Computed values

* tetragonal Al4YSr in I-4m2: PET-OMat-S (machine-learned potential) formation energy per atom -0.28 eV atom⁻¹
* 3R-MoSe2, -3% [11-20] uniaxial strain, lateral dimensions fixed: rVV10 (remark: without LO-TO splitting) ω_max(Γ) 332 1/cm; vs experiment: MoSe2 (2H, P63/mmc): highest zone-centre phonon 353 cm⁻¹ (few layers, film, 2 layers, 300 K, confocal Raman)
* Mg2GeSiAs4 in I-4: CAM-B3LYP (remark: without LO-TO splitting) ω_max(Γ) 398 1/cm
* Mo2BGe in P63/mmc: DFT (PBEsol) calculated E_g 0.00 eV
* orthorhombic FeNbHf in Imma: SG4 K_0 183 GPa
* rhombohedral AuLiH2 in R-3m: optB88-vdW directionally averaged hole effective mass (harmonic mean) 0.143 m0, shear modulus (VRH average) 23.10 GPa, modulus of elasticity (Hill average) 58.27 GPa, elastic constant C11 67.86 GPa, elastic constant C12 25.59 GPa
* orthorhombic W3Ti in Immm, in the TiCr3 lattice: r2SCAN+rVV10 mean density of states in a window of roughly ±0.2 eV centred on E_F 0.465 states/eV per atom, average v_F 7.308 10⁵ m/s
* Sn2PAs in R3m: DFT (LDA) formation energy per atom 0.07 eV atom⁻¹
* tetragonal MgCa2NP in P4/mmm: DFT (LDA) (remark: without LO-TO splitting) ω_max(Γ) 614 1/cm
* rhombohedral KCsSe6At2 in R3: PET-MAD-S 1.6 (machine-learned potential) (remark: without LO-TO splitting) ω_max(Γ) 273 1/cm
* monoclinic Bi4SSeTe4 in Pm: HSE06+D3(BJ) calculated E_g 1.15 eV
* orthorhombic AuFrSe in Cmcm: r2SCAN+D3(BJ)-ATM min. optical phonon freq. at Γ (imag. as negative) 19.45 1/cm, ⟨ε_∞⟩ 4.527, direction-averaged n(0) 2.128
* hexagonal AgCa3 in P-6m2: hybrid DFT (HSE06) (remark: doubtful) average v_F 4.898 10⁵ m/s
* orthorhombic Cu2WV in Cmmm: optB86b-vdW volume 13.1 A^3/atom
* rhombohedral ZrHf2Se6 in R-3: RPA@r2SCAN formation energy per atom -1.48 eV atom⁻¹
* hexagonal GaBr2I in P6_3/mmc: HISS calculated min. direct gap 2.383 eV